Simulation summary

Crystal  Space group  Case  Functional  Remark  V/N [Å3/atom]  experimental value
RuCoSi4 (ruthenium cobalt silicide)  No. 166  pressurized to 6 GPa  MACE-MPA-0 (machine-learned potential)  doubtful: it relaxed to a cell whose proportions differ from the given one's by over 8%  13.6  -
Ni3Cu3Sn2 intermetallic  No. 166  pressurized to 7.5 GPa  GGA-PBE  -  13.1  -
Cd3MgS2Se2  No. 38  (010) biaxial strain, ε = -1.2%  GGA-PBEsol  -  25.4  -
NaBr (sodium bromide)  No. 221  -  r²SCAN  -  25.1  NaBr (Fm-3m): volume 26.65 Å³/atom (305 K, diffraction)